{"compound": "AgTaO3", "space_group": "R-3c", "system": "-1.5% uniaxial strain along [0001]", "method": "revTPSS", "hole mass (harmonic mean over directions) [m_e]": 1.967, "energy relative to the unstrained cell [meV/atom]": 1.491, "uniaxial stress, positive in tension [GPa]": -2.385}
{"compound": "GaSbSe3", "system": "sheet", "method": "AM05", "remark": "doubtful: it includes the strain energy of another functional's geometry", "formation energy [eV/atom]": -0.34}
{"compound": "ferroelectric LiNbO3", "space_group": "R3c", "method": "DFT-PBEsol", "lattice constant a [Å]": 5.133, "lattice constant c [Å]": 13.81, "density [g/cm³]": 4.673, "mean distance to the nearest neighbour [Å]": 1.917, "shortest distance from O to its first shell of neighbours [Å]": 1.884, "longest distance from O to its first shell of neighbours [Å]": 2.238, "measured": "a = 5.147, c = 13.862 Å (hexagonal), density = 4.63 g/cm³ (single crystal)"}
{"compound": "Hg2SSe", "space_group": "Cc, #9", "method": "Stillinger-Weber (force field)", "volume [Å³/atom]": 26.6}
{"compound": "MnZnO3", "space_group": "R32, #155", "system": "+3% biaxial strain in the (0001) plane, other dimensions held", "method": "DFT-PBEsol", "mean distance to the nearest neighbour [Å]": 1.942, "shortest distance from Zn to its first shell of neighbours [Å]": 2.020, "longest distance from Zn to its first shell of neighbours [Å]": 2.296}
{"compound": "LuTaO4", "space_group": "P-4m2", "method": "HSE06@PBE", "calculated smallest direct gap [eV]": 5.013}
{"compound": "Mg2STe", "space_group": "R3m, #160", "method": "DFT-r2SCAN", "bulk modulus [GPa]": 46}
{"compound": "zircon-type ScPO4", "space_group": "I41/amd", "system": "+1.5% uniaxial strain along [110], other dimensions held", "method": "DFT-PBE", "remark": "doubtful", "mean electron effective mass [m_e]": 2.65}
{"compound": "L12 Pt3Sn", "method": "SevenNet-l3i5 (machine-learned potential)", "shear modulus (Hill average) [GPa]": 42.47, "Young's modulus (Hill average) [GPa]": 118.8, "elastic constant C11 [GPa]": 248.2, "elastic constant C12 [GPa]": 168.4, "elastic constant C44 [GPa]": 44.28, "Poisson's ratio (Hill average)": 0.399}
{"compound": "InGaAlAs3", "space_group": "P3m1, #156", "method": "GFN1-xTB (tight binding)", "volume [Å³/atom]": 23.8}
{"compound": "ScGaGeSiO7", "space_group": "P1", "system": "-1% biaxial strain in the (001) plane", "method": "MACE-MPA-0 (machine-learned potential)", "volume [Å³/atom]": 11.6}
{"compound": "VCo2NiSi2", "space_group": "Pmc21, #26", "system": "+2.4% biaxial strain in the (001) plane", "method": "DFT-PBE", "remark": "doubtful", "energy relative to the unstrained cell [meV/atom]": 10.81}
{"compound": "Pt2PdCoSi4", "space_group": "Pm, #6", "method": "revTPSS", "remark": "doubtful: it includes the strain energy of another functional's geometry", "formation energy [eV/atom]": -0.67}
{"compound": "MgZnSSe", "space_group": "P3m1, #156", "system": "-1% biaxial strain in the (0001) plane", "method": "DFT-PBE", "lattice constant a [Å]": 3.997, "lattice constant c [Å]": 26.66, "density [g/cm³]": 3.614, "mean distance to the nearest neighbour [Å]": 2.438, "shortest distance from Mg to its first shell of neighbours [Å]": 2.446, "longest distance from Mg to its first shell of neighbours [Å]": 2.586}
{"compound": "Hg2SeTe", "space_group": "R3m, #160", "system": "on the lattice of Cd2SeTe", "method": "DFT-r2SCAN", "lowest optical phonon at the zone centre (negative if imaginary) [cm⁻¹]": 15.64}
{"compound": "wurtzite GaSb", "space_group": "P63mc, #186", "method": "DFT-PBEsol", "volume [Å³/atom]": 28.6}
{"compound": "Ta6TiSiC4", "space_group": "P-6m2, #187", "method": "MACE-MPA-0 (machine-learned potential)", "bulk modulus [GPa]": 264}
{"compound": "CaLaTi2O6", "space_group": "Fm-3m", "system": "at 4.5 GPa", "method": "PBE+U+SOC", "calculated band gap [eV]": 0.00}
{"compound": "ZrHfTi2O8", "space_group": "P-1", "method": "LDA (VWN)", "calculated smallest direct gap [eV]": 2.056}
{"compound": "maricite-type NaMnPO4", "system": "-1% biaxial strain in the (100) plane", "method": "DFT-r2SCAN", "remark": "not the ground state", "largest spin moment on one atom [μB]": 4.199, "energy relative to the unstrained cell [meV/atom]": 1.049, "mean in-plane stress, positive in tension [GPa]": -1.431}
{"compound": "Ge2Si5C5", "space_group": "Cm, #8", "system": "at 12 GPa", "method": "DFT-PBE", "remark": "doubtful: the cells may differ in a second way, such as a distortion that only some of them made, so their differences needn't come from the stated change", "density of states within about 0.4 eV of the Fermi level [states/eV per atom]": 0.269}
{"compound": "NaLiNb2O6", "space_group": "R3, #146", "system": "-2% biaxial strain in the (0001) plane", "method": "CHGNet 0.3.0 (machine-learned potential)", "energy relative to the unstrained cell [meV/atom]": 4.144, "mean in-plane stress, positive in tension [GPa]": -2.854}
{"compound": "Fe2Co2Ni", "space_group": "I4mm, #107", "method": "EAM (force field)", "elastic constant C44 [GPa]": 121.3}
{"compound": "fluorite MgF2", "space_group": "Fm-3m, #225", "method": "DFT-PBE", "volume [Å³/atom]": 10.4, "measured": "MgF2 (P42/mnm): volume = 10.73 Å³/atom (diffraction)"}